First-principles data

BiMg<sub>14</sub>LiO<sub>16</sub> in P4/mmm, biaxially strained by -2% in the (001) plane by GGA-PBEsol -> unit cell dimension a 8.412 Å, unit-cell edge length c 4.376 Å, ρ 4.356 g/cm³, average nearest-neighbor distance 2.022 Å, shortest Li–X distance (X in the first shell) 2.144 Å, distance from Li to its farthest first-shell neighbor 2.188 Å
W2MoN3 in P-6m2 by GGA-PBE -> unit cell dimension a 2.874 Å, unit-cell edge length c 8.682 Å, ρ 13.52 g/cm³, average nearest-neighbor distance 2.177 Å
Ta2Nb2CN3 in P-6m2, +1.6% biaxial strain in the (0001) plane by GGA-PBE -> unit cell dimension a 3.145 Å, unit-cell edge length c 10.47 Å, ρ 11.14 g/cm³, average nearest-neighbor distance 2.213 Å, shortest Ta–X distance (X in the first shell) 2.184 Å, distance from Ta to its farthest first-shell neighbor 2.294 Å
Tm4Mn4Sn7 in I4/mmm by GGA-PBE -> unit cell dimension a 14.95 Å, unit-cell edge length c 5.809 Å; vs observed: a = 14.88, c = 5.837 Å (diffraction)
TiVCSn in P3m1, at 12 GPa by GGA-PBE -> unit cell dimension a 3.090 Å, unit-cell edge length c 15.22 Å, ρ 6.060 g/cm³, average nearest-neighbor distance 2.186 Å, mean first-shell distance at the Ti site 2.622 Å
AuNiMn<sub>2</sub>Sb<sub>2</sub> in R3m, biaxially strained by -0.5% in the (0001) plane by GGA-PBE -> unit cell dimension a 4.332 Å, unit-cell edge length c 21.75 Å, ρ 8.582 g/cm³, average nearest-neighbor distance 2.589 Å, shortest Au–X distance (X in the first shell) 2.710 Å, distance from Au to its farthest first-shell neighbor 2.851 Å
W<sub>3</sub>TaSe<sub>5</sub>Te<sub>3</sub> in Pm by PBE+D3(BJ) -> unit cell dimension a 5.880 Å, lattice constant b 3.397 Å, unit-cell edge length c 13.14 Å, ρ 9.555 g/cm³, average nearest-neighbor distance 2.592 Å, β (conventional cell) 90.14 degrees
GaCu<sub>3</sub>Ni<sub>3</sub>Ta in Pmmm by GGA-PBEsol -> unit cell dimension a 3.678 Å, lattice constant b 3.851 Å, unit-cell edge length c 6.779 Å, ρ 10.68 g/cm³, average nearest-neighbor distance 2.487 Å, shortest Ta–X distance (X in the first shell) 2.522 Å